[DFT-PBEsol] GeSi₇ (space group C2/m), +0.75% biaxial strain parallel to (010): mean atomic volume = 20.7 Å³/atom
[GFN1-xTB (tight binding)] ZrTi₃N₄ (space group C2/m): mean atomic volume = 9.4 Å³/atom
[DFT-r2SCAN] Cu₂PbGeS₄ (space group I4̄): mean atomic volume = 21.7 Å³/atom
[DFT-PBEsol] TaNb₂VO₁₀ (space group P4̄): mean atomic volume = 13.6 Å³/atom
[SevenNet-0+D3(BJ) (machine-learned potential)] In₂Ga₅N₇ (space group I4̄m2), -1.6% biaxial strain parallel to (001): mean atomic volume = 12.4 Å³/atom
[DFT-PBEsol] Y₂MnFeO₆ (space group P6̄m2), at p = 8 GPa (remark: not the ground state): mean atomic volume = 11.7 Å³/atom
[SevenNet-0 (machine-learned potential)] InGe₂NbO₆ (space group P4/mmm): mean atomic volume = 13.8 Å³/atom
[DFT-PBEsol] Ga₅As₃Sb₂ (space group Cm), -2.4% biaxial strain parallel to (001): mean atomic volume = 24.2 Å³/atom
[DFT-PBEsol] alpha-Hf: mean atomic volume = 21.5 Å³/atom; vs experiment: volume = 22.35 Å³/atom (diffraction)
[DFT-PBEsol] BaCaTi₂O₆ (space group P4/mmm): mean atomic volume = 11.9 Å³/atom
[DFT-r2SCAN] anti-CdI2-type W₂C, +0.8% biaxial strain parallel to (0001): mean atomic volume = 12.6 Å³/atom
[SevenNet-l3i5+D3(BJ) (machine-learned potential)] Sc₄InN₅ (space group I4/mmm), -0.75% biaxial strain parallel to (001): mean atomic volume = 11.4 Å³/atom
[PET-MAD-S 1.6 (machine-learned potential)] YSc₂InN₄ (space group P4mm), -0.75% biaxial strain parallel to (001): mean atomic volume = 12.5 Å³/atom
[MS2] Na₃LiBr₄ (space group P4̄3m): mean atomic volume = 32.1 Å³/atom
[DFT-PBE] SrZnSi₃ (space group I4mm): mean atomic volume = 19.6 Å³/atom
[DFT-r2SCAN] LiCdC₁₂ (space group P6/mmm) (remark: doubtful: it relaxed to a cell whose proportions differ from the given one's by over 8%): mean atomic volume = 12.2 Å³/atom
[EAM (force field)] 2H-Au: mean atomic volume = 17.0 Å³/atom; vs experiment: volume = 17.77 Å³/atom (diffraction)
[DFT (LDA)] HfZr3Se8 (space group P-4m2), at 0.5 GPa: mean atomic volume = 22.5 Å³/atom
[DFT-r2SCAN] rock-salt ZrC: mean atomic volume = 13.0 Å³/atom; vs experiment: volume = 12.98 Å³/atom (298 K, diffraction)
[DFT-r2SCAN] tr3-CaSi₂: mean atomic volume = 22.5 Å³/atom; vs experiment: CaSi2 (P-3m1): volume = 22.25 Å³/atom (diffraction)
[PET-MAD-S 1.6+D3(BJ) (machine-learned potential)] rhombohedral Sb₂Se₃: mean atomic volume = 27.1 Å³/atom; vs experiment: Sb2Se3 (Pnma): volume = 26.92 Å³/atom (diffraction)
[DFT (LDA)] Li₃Mg (space group Fm3̄m): mean atomic volume = 18.9 Å³/atom
[DFT-PBEsol] Sc₂InAlN₄ (space group P2/m): mean atomic volume = 10.9 Å³/atom
[DFT-r2SCAN] Ba2ZrTiO6 (space group P4/mmm), -3% uniaxial strain along [110]: mean atomic volume = 13.6 Å³/atom